Simulation summary

compound & space group & case & theory & remark & mean atomic volume [Å³/atom] & expt. \\
\hline
Hg1 K2 Rb3 Sb2 & R$\bar{3}$m & - & r2SCAN+SOC & - & 41.8 & - \\
Cu1 Lu2 O4 & I4/mmm & - & r2SCAN meta-GGA & - & 11.7 & - \\
Po & R-3m & - & r2SCAN meta-GGA & doubtful & 37.1 & volume = 36.61 Å³/atom (diffraction) \\
Au2TaSe & R-3m & - & HSE06 hybrid DFT & - & 20.2 & - \\
Se3 Te1 Ti1 Zr1 & Cm & - & rev-vdW-DF2 & - & 24.7 & - \\
Au1 Cu1 Pd4 Sn2 & Pmmm & - & SOGGA11 & - & 16.7 & - \\
Cd3 Zn1 & Fm$\bar{3}$m & - & PET-OMAD-S (machine-learned potential) & - & 19.6 & - \\
Mo6Al7 & R-3m & -1% uniaxial strain along [0001] & EAM (force field) & doubtful: it relaxed to a cell whose proportions differ from the given one's by over 8% & 16.2 & - \\
Pt2 Se1 Te1 & P4/mmm & - & r2SCAN meta-GGA & - & 19.8 & - \\
Hg1 Mg5 S4 Se2 & P3m1 & -4.5% biaxial strain in the (11-20) plane & r2SCAN meta-GGA & - & 23.4 & - \\
As1 Sc5 Te4 & Immm & - & SCAN+rVV10 & - & 24.2 & - \\
Te2Se & R3m & - & HSE06+D3 & - & 30.7 & - \\
Ag1 Na1 Se1 & Cmme & - & MACE-MPA-0 (machine-learned potential) & doubtful: it relaxed to a cell whose proportions differ from the given one's by over 8% & 28.3 & - \\
Fe4 Ga1 Ir2 Ru2 Ti4 Zn3 & Fmm2 & at 2 GPa & SevenNet-0 (machine-learned potential) & - & 13.4 & - \\
trimanganese silicide & Pm$\bar{3}$n & at 2 GPa & SevenNet-0 (machine-learned potential) & - & 10.9 & Mn3Si (Fm-3m) at ambient pressure: volume = 11.67 Å³/atom (diffraction) \\
KInS2 & Pna21 & - & r2SCAN meta-GGA & - & 28.6 & KInS2 (C2/c): volume = 27.91 Å³/atom (diffraction) \\